DFT results

nickel(II) sulfate (Cmcm, no. 63)
functional: r²SCAN
remark: not the ground state
a: 5.164 angstrom
cell parameter along the b axis: 7.850 angstrom
cell parameter along the c axis: 6.293 angstrom
observed: a = 5.155, b = 7.842, c = 6.338 Å (diffraction, on the paper's own axes)

GaBAl3N5 (Cm)
functional: r²SCAN
formation enthalpy: -1.24 eV atom⁻¹

Ba-Mg-Pt-Al compound BaMgPt2Al (I-4m2, no. 119), point defect Pd_{Pt}, 1 of 10 replaced
functional: r2SCAN+rVV10
remark: doubtful: it includes the strain energy of another functional's geometry
energy of substitution: 0.64 eV

rhodium germanide Rh3Ge2 (P-3m1, no. 164), point defect H_{i}^0, 30-atom cell, Ge-rich growth conditions
functional: optB88-vdW
remark: doubtful: it includes the strain energy of another functional's geometry
formation energy: 0.60 eV